Calculated properties

Crystal & Symmetry & Case & Method & Remark & Volume per atom [Å³ per atom] & measured \\
\hline
BaAl2Ga2O7 & P63/m & at 4.5 GPa & r²SCAN & - & 11.9 & - \\
K2Ti4O9 & C2/m & - & r²SCAN & - & 13.3 & - \\
La2Au6Tl & P-3m1 & - & r2SCAN+rVV10+SOC & - & 22.3 & - \\
Ag3AuHg2O8 & P-1 & +1% uniaxial strain along [100] & r²SCAN & - & 13.0 & - \\
Pb6SSeTe4 & Cm & - & r²SCAN & - & 32.8 & - \\
TiCr2AlC2 & P63/mmc & at 10 GPa & r²SCAN & doubtful & 10.6 & - \\
Ag8Al2P & C2/m & - & PET-OMat-S (machine-learned potential) & - & 18.1 & - \\
C16H8N2 & P-1 & at 2 GPa & HSE06+D3(BJ) & - & 9.1 & C16H8N2 (P-1) at ambient pressure: volume = 10.38 Å³/atom (103 K, diffraction) \\